First-principles data

Q: What does r²SCAN give for hexagonal CuZnAs (#186)?
A: The volume is 17.7 Å³ per atom.

Task: estimate the PBEsol result for rhombohedral In₄AlN₃P₂ (#160).
Answer: volume 17.9 Å³ per atom

Q: What does HSE06 give for α-cristobalite silica?
A: The volume is 15.2 Å³ per atom.
Experiment gives it a volume of 14.11 Å³/atom (10 K, diffraction).

Task: estimate the r²SCAN result for rhombohedral HgPbO₃ (#148).
Answer: volume 14.5 Å³ per atom

Q: What does HSE12s give for tetragonal Ti₄CuNi (#123)?
A: The volume is 14.9 Å³ per atom.

Task: estimate the r²SCAN result for monoclinic BaNiSi₂ (#11) (remark: doubtful: this method may have relaxed the cell to another structure than the given one).
Answer: volume 20.5 Å³ per atom

Task: estimate the PBEsol result for rhombohedral Zr₃NO (#148).
Answer: volume 14.1 Å³ per atom

Q: What does MACE-MPA-0 (machine-learned potential) give for orthorhombic Au₈Ag₃Al₂ (#65)?
A: The volume is 19.1 Å³ per atom.

Task: estimate the PBEsol result for monoclinic Hf₄Mn₂Fe₅Co (#12).
Answer: volume 13.5 Å³ per atom

Q: What does SevenNet-l3i5 (machine-learned potential) give for triclinic Pd₈NiPt₃ (#1)?
A: The volume is 15.2 Å³ per atom.

Task: estimate the PBEsol result for Ni3Sn (P63/mmc).
Answer: volume 12.4 Å³ per atom
Experimentally, Ni3Sn (P63/mmc) has a volume of 12.89 Å³/atom (diffraction).

Task: estimate the r²SCAN result for InGaAl8N4P6 (Cm).
Answer: volume 16.7 Å³ per atom

Q: What does PBEsol give for tetragonal Ag₈As (#139)?
A: The volume is 16.8 Å³ per atom.

Task: estimate the r²SCAN result for Sn4S5 (I4/m).
Answer: volume 24.5 Å³ per atom

Task: estimate the PET-OMat-S (machine-learned potential) result for Cu2ZnAlTe4 (Fmm2).
Answer: volume 27.7 Å³ per atom

Task: estimate the PBEsol+D3 result for monoclinic Ba₂Sn₃O₈ (#12).
Answer: volume 16.2 Å³ per atom

Task: estimate the PET-OMat-S (machine-learned potential) result for Cu4Hg2Si2S4Te3Se (P1).
Answer: volume 23.2 Å³ per atom

Task: estimate the r²SCAN result for orthorhombic TaNb₅Ga₂N₂ (#38).
Answer: volume 14.5 Å³ per atom

Q: What does MACE-MPA-0 (machine-learned potential) give for CaPbSn2S4 (Imma)?
A: The volume is 25.6 Å³ per atom.

Q: What does PET-OMat-S (machine-learned potential) give for monoclinic MnAu₈Cu₂ (#12)?
A: The volume is 16.6 Å³ per atom.

Task: estimate the PBEsol result for trigonal In₂AlN₃ (#164).
Answer: volume 11.1 Å³ per atom

Q: What does r²SCAN give for monoclinic MnRh₃Ga₂ (#10)?
A: The volume is 13.7 Å³ per atom.

Q: What does PBEsol give for orthorhombic ZrCo₂P₂ (#69) (remark: doubtful: it relaxed to a cell whose proportions differ from the given one's by over 8%)?
A: The volume is 12.4 Å³ per atom.

Task: estimate the rMS-RPBEl result for orthorhombic HfZr₂TiO₈ (#21).
Answer: volume 13.8 Å³ per atom

Q: What does r²SCAN give for rhombohedral Ti₄Ru₃ (#148)?
A: The volume is 14.7 Å³ per atom.

Q: What does r²SCAN give for Cs2BrClF12 (R-3)?
A: The volume is 17.3 Å³ per atom.

Q: What does PET-OMat-S (machine-learned potential) give for orthorhombic AgHg₂InSe₄ (#40)?
A: The volume is 29.9 Å³ per atom.

Task: estimate the PET-OMat-S (machine-learned potential) result for monoclinic Ag₉Cu (#10).
Answer: volume 17.3 Å³ per atom

Q: What does MACE-MPA-0 (machine-learned potential) give for Al2SiS (I-42d)?
A: The volume is 21.7 Å³ per atom.

Task: estimate the LDA result for Mo2RhNi (I4/mmm).
Answer: volume 13.3 Å³ per atom

Task: estimate the Stillinger-Weber (force field) result for orthorhombic CdHg₂Se₃ (#36).
Answer: volume 28.0 Å³ per atom

Task: estimate the PET-OMat-S (machine-learned potential) result for monoclinic KLi₂LuSb₂ (#12).
Answer: volume 27.0 Å³ per atom